DFT results

LiCa3MgB3N6 (space group R-3m) / PBEsol / cell volume per atom: 11.8 Å^3/atom
Ga3AlPAs3 (space group Cm), +1.6% biaxial strain in the (010) plane / PBE0@PBE / theoretical bandgap energy: 2.15 eV
Ga4P2AsSb (space group Pmm2) / GFN1-xTB (tight binding) / frequency of the lowest Γ-point optical mode (negative values denote imaginary frequencies): 36.16 cm⁻¹
SnPt2Se6, nanosheet, with the lattice vectors of SnPt2S6 / HSE06 / theoretical bandgap energy: 1.39 eV
Co4SiSb2 (space group I4/mcm) / PBE / cell volume per atom: 14.2 Å^3/atom
copper iron selenide (space group P-42m) / PET-OMat-S (machine-learned potential) (remark: not the ground state) / total energy with respect to the R-3m structure: -110.0 meV per atom
FePtCo (space group P3m1) / r2SCAN / net spin moment: 1.74 Bohr magnetons per atom
ZnInMnO4 (space group Imma) / PBE+U / highest spin moment of any atom: 3.900 μ_B
PbAsO3 (space group Fm-3m) / PBEsol / lattice constant a: 7.910 Å / ρ: 8.861 g/cc / mean nearest-neighbour distance: 2.081 Å / shortest Pb–X distance (X in the first shell): 2.798 Å / first-shell Pb bond distance (max.): 2.798 Å
LiH (space group Fm-3m), +2% biaxial strain in the (001) plane, other dimensions held / PBEsol / strain-induced change in total energy: 1.315 meV per atom / mean in-plane normal stress in the tension-positive convention: 1.845 GPa
fluorite-type CoSi2 (space group Fm-3m), +2.4% uniaxial strain along [111], other dimensions held / CHGNet 0.3.0 (machine-learned potential) / strain-induced change in total energy: 4.433 meV per atom / tension-positive uniaxial stress: 5.320 GPa
Pb2RuTiO6 (space group I4/m) / SCAN / DOS within ~0.2 eV of E_F: 0.229 states/eV per atom / spin polarization around the Fermi energy: -100 % / highest spin moment of any atom: 1.392 μ_B
In4PAsSb2 (space group I-4), -1.5% biaxial strain in the (001) plane / LDA / cell volume per atom: 29.3 Å^3/atom
NiN6H12O4 (space group C2/m), +1.2% [010] uniaxial strain / rev-vdW-DF2 (remark: doubtful) / electron band mass: 5.51 mₑ
NaNbO2 (space group P-3m1) / PBE / ρ: 5.185 g/cc / mean nearest-neighbour distance: 2.184 Å / lattice constant a: 2.994 Å / unit cell dimension c: 24.41 Å
alpha-tin, biaxially strained by -0.75% in the (001) plane / PBEsol / cell volume per atom: 34.7 Å^3/atom [lab value: unstrained Sn (Fd-3m): volume = 34.19 Å³/atom (diffraction)]
hcp silver (space group P63/mmc), under biaxial strain of +1.5% in the (11-20) plane, other dimensions fixed / r2SCAN / DOS within ~0.2 eV of E_F: 0.278 states/eV per atom / mean magnitude of the group velocity on the Fermi surface: 13.89 10⁵ m/s
MoSbF (space group P-6m2) / LDA (remark: doubtful: it includes the strain energy of another functional's geometry) / heat of formation: -0.56 eV atom⁻¹
VAlO3 (space group R3c), opposite spins on successive (10-10) layers / PBE / net spin moment: 0.00 Bohr magnetons per atom
CoRu3Si4 (space group Pm), -1.5% uniaxial strain along [100] / PBE / theoretical bandgap energy: 0.00 eV
yttrium oxyorthogermanate (space group C2/c), biaxially strained by +1.6% in the (001) plane / PBE (remark: doubtful) / m_h* (harmonic average over directions): 2.198 mₑ
BaFe2Ge2O8 (space group P-3c1) / PBE+U / highest spin moment of any atom: 4.240 μ_B
AgAsO3 (space group R3m) / r²SCAN0 / theoretical bandgap energy: 2.54 eV
Pb3Hg2ZnTe6 (space group P3m1), with the lattice vectors of Cd3Hg2ZnTe6 / PBE (remark: doubtful) / DOS within ~0.4 eV of E_F: 0.131 states/eV per atom